{"compound": "VSn₃S₈", "space_group": "R3̄m, no. 166", "system": "neutral Cuᵢ center, supercell size: 24 atoms", "method": "AM05", "DOS near E_F (about ±0.4 eV) [states/eV per atom]": 0.365, "spin polarization around the Fermi energy [%]": 71.23, "net spin magnetization integrated over the cell [Bohr magnetons]": 3.001, "largest on-site spin moment [Bohr magnetons]": 1.302}
{"compound": "Zr₈NO₃", "space_group": "C2/m, no. 12", "system": "neutral Oᵢ center, supercell size: 36 atoms", "method": "PBEsol", "DOS near E_F (about ±0.4 eV) [states/eV per atom]": 0.480}
{"compound": "Cr₃Al₄", "space_group": "I4/mmm, no. 139", "method": "r²SCAN", "DOS near E_F (about ±0.4 eV) [states/eV per atom]": 0.392, "spin polarization around the Fermi energy [%]": -17.44, "largest on-site spin moment [Bohr magnetons]": 2.198}
{"compound": "Ta₂Ti₃C₅", "space_group": "R3̄m, no. 166", "system": "neutral v_{C} center (next to 3 Ta and 3 Ti), supercell size: 40 atoms", "method": "HSE06", "DOS near E_F (about ±0.4 eV) [states/eV per atom]": 0.206}
{"compound": "delafossite silver nickelate", "space_group": "R3̄m, no. 166", "observed": "AgNiO2 (2H delafossite, charge-ordered tripled cell, P6322): ordered moment 1.552 μB (for Ni, 4 K, neutron powder diffraction)", "method": "r²SCAN", "DOS near E_F (about ±0.4 eV) [states/eV per atom]": 0.400, "spin polarization around the Fermi energy [%]": 99.29, "largest on-site spin moment [Bohr magnetons]": 0.991}
{"compound": "MnRhSb", "space_group": "F-43m", "method": "BEEF-vdW", "DOS near E_F (about ±0.4 eV) [states/eV per atom]": 0.669, "spin polarization around the Fermi energy [%]": 5.53, "largest on-site spin moment [Bohr magnetons]": 3.706, "MCA energy (positive for easy-axis anisotropy) [meV atom⁻¹]": 0.000, "magnetocrystalline anisotropy energy density (positive for an easy axis) [MJ/m³]": 0.000, "element-resolved orbital moment for the most magnetic element [Bohr magnetons]": 0.028}
{"compound": "Mn3SnGe2", "space_group": "P6/mmm", "system": "Pb substituting for Sn, 1 in 6", "method": "LDA", "DOS near E_F (about ±0.4 eV) [states/eV per atom]": 0.756, "spin polarization around the Fermi energy [%]": 1.08, "net spin magnetization integrated over the cell [Bohr magnetons]": 33.68, "largest on-site spin moment [Bohr magnetons]": 1.958}
{"compound": "TiSn₃S₅Se₃", "space_group": "P1, no. 1", "method": "r2SCAN+D3(BJ)", "remark": "doubtful: the average over energy may be far from the value at the Fermi level itself, and can even change the other way", "DOS near E_F (about ±0.4 eV) [states/eV per atom]": 0.213}
{"compound": "La₃Co₂Ni₄", "space_group": "C2/m, no. 12", "system": "Y_{La} center (site 2 of 2), on 1 of 9 sublattice sites", "method": "r²SCAN", "DOS near E_F (about ±0.4 eV) [states/eV per atom]": 0.817}
{"compound": "RuPt2NiAl4", "space_group": "I4/mmm", "system": "Ag substituting for Ni, 1 in 4", "method": "SOGGA", "DOS near E_F (about ±0.4 eV) [states/eV per atom]": 0.331}
{"compound": "ZrGaSe", "space_group": "P4/nmm, no. 129", "method": "PBEsol", "DOS near E_F (about ±0.4 eV) [states/eV per atom]": 0.488}
{"compound": "LaScPd₂", "space_group": "P4/mmm, no. 123", "system": "neutral v_{La} center, supercell size: 32 atoms", "method": "optPBE-vdW", "DOS near E_F (about ±0.4 eV) [states/eV per atom]": 0.776}
{"compound": "MoVS₄", "system": "neutral Va_{S} center (next to 2 Mo and 1 V) in a sheet, supercell size: 36 atoms", "method": "HSE06", "DOS near E_F (about ±0.4 eV) [states/eV per atom]": 0.268}
{"compound": "TiMo₃N₄", "space_group": "P6₃/mmc, no. 194", "method": "r²SCAN", "DOS near E_F (about ±0.4 eV) [states/eV per atom]": 0.444}
{"compound": "Ta₄AlC₃", "space_group": "P6₃/mmc, no. 194", "system": "Pd_{Ta} center (6-fold site), doped with 3.12% palladium", "method": "LDA", "DOS near E_F (about ±0.4 eV) [states/eV per atom]": 0.307}
{"compound": "MoSi2-type Au₂Al", "system": "Cd_{Al} center, on 1 of 16 sublattice sites", "method": "PBEsol", "DOS near E_F (about ±0.4 eV) [states/eV per atom]": 0.262}